Calculated properties

rhombohedral Mo3N2 (No. 167) by GGA-PBEsol -> phonon-limited resistivity at 300 K 37.3 μΩ cm
monoclinic BrCl3CsInRb2 (No. 6) by r²SCAN (remark: doubtful) -> hole mass (harmonic mean over directions) 2.420 m_e
tetragonal CuGeP2 (No. 122) by PET-OMAD-S (machine-learned potential) (remark: without LO-TO splitting) -> highest zone-center phonon frequency 360 cm-1
Mg2CdZnO4 (I-42m), +2.4% biaxial strain in the (001) plane, other dimensions held by r²SCAN -> mean distance to the nearest neighbour 2.035 Å, shortest distance from Cd to its first shell of neighbours 2.217 Å, longest distance from Cd to its first shell of neighbours 2.217 Å
Zn5S4Te (P3m1), -3% uniaxial strain along [1-100] by HSE12s -> calculated band gap 0.91 eV
tetragonal AgHf2W (No. 123) by PET-MAD-S 1.6 (machine-learned potential) -> bulk modulus 129 GPa
monoclinic BrIIn2Se2 (No. 8), fixed In2Te2BrI cell by r2SCAN+D3(BJ) -> lowest optical phonon at the zone centre (negative if imaginary) 26.29 cm⁻¹
Sc3Ru2Cu (P4/mmm) by GGA-PBEsol -> bulk modulus 131 GPa
MoIr (P4/mmm) by WC -> density of states within about 0.2 eV of the Fermi level 0.529 states/eV per atom, mean Fermi velocity 7.205 10⁵ m/s
tetragonal Sn4Te5 (No. 87) by MACE-MPA-0 (machine-learned potential) -> volume 33.3 Å³/atom
monoclinic CoRhTa (No. 12), biaxially strained by -1.5% in the (001) plane, cell otherwise fixed by GGA-PBEsol (remark: without LO-TO splitting) -> highest zone-center phonon frequency 267 cm-1
rhombohedral GePbSi8 (No. 160) by PET-MAD-S 1.6 (machine-learned potential) -> shear modulus (Hill average) 44.45 GPa, Young's modulus (Hill average) 111.0 GPa, elastic constant C11 137.0 GPa, elastic constant C12 43.33 GPa, elastic constant C13 37.39 GPa, elastic constant C33 153.8 GPa
trigonal CGe4Sn (No. 156) by DFT-LDA -> elastic constant C33 181.8 GPa, elastic constant C44 44.46 GPa, Poisson's ratio (Hill average) 0.276, Vickers hardness (empirical estimate) 6.172 GPa, longitudinal speed of sound in a polycrystal 4.756 km/s, transverse speed of sound in a polycrystal 2.645 km/s
rhombohedral MoV6 (No. 148), biaxial ε_∥ = +3%, (0001) plane by r²SCAN -> lowest optical phonon at the zone centre (negative if imaginary) 152.2 cm⁻¹
rhombohedral ordered In0.5Al0.5Sb (No. 160), biaxial ε_∥ = -1.5%, (0001) plane by PET-OMAD-S (machine-learned potential) -> energy relative to the unstrained cell 4.426 meV/atom, mean in-plane stress, positive in tension -1.475 GPa
monoclinic ordered In0.5Ga0.5As (No. 8) by DFT-LDA -> formation energy -0.25 eV/atom
rhombohedral CN2Zn (No. 166) by GGA-PBEsol -> elastic constant C44 10.09 GPa, highest zone-centre vibration of the computed cell 2084 cm⁻¹, Poisson's ratio (Hill average) 0.380
trigonal Al6As2PSb3 (No. 156), biaxial ε_∥ = +0.75%, (0001) plane by r²SCAN -> lattice constant a 4.186 Å, lattice constant c 20.53 Å, density 3.773 g/cm³, mean distance to the nearest neighbour 2.513 Å, shortest distance from As to its first shell of neighbours 2.471 Å, longest distance from As to its first shell of neighbours 2.536 Å
rhombohedral BiBr6Li2Rb (No. 148) by AM05 -> formation energy -1.55 eV/atom
Mg2Pb3S3Se2 (R-3m) by HSE -> calculated smallest direct gap 1.381 eV
tetragonal AuCuIn4 (No. 123), biaxial ε_∥ = -0.5%, (110) plane by GGA-PBEsol -> volume 21.8 Å³/atom
trigonal As4Au2Ba3Cd2 (No. 164) by HSE -> volume 27.6 Å³/atom
cubic HfPtSi (No. 216), under 5 GPa pressure by SCAN+rVV10 -> volume 17.6 Å³/atom; vs experimental value: HfPtSi (Pnma) at ambient pressure: volume 15.91 Å³/atom (diffraction)
BaCdOPo (P63mc), +2.25% biaxial strain in the (10-10) plane, other dimensions held by vdW-DF2 -> calculated band gap 0.34 eV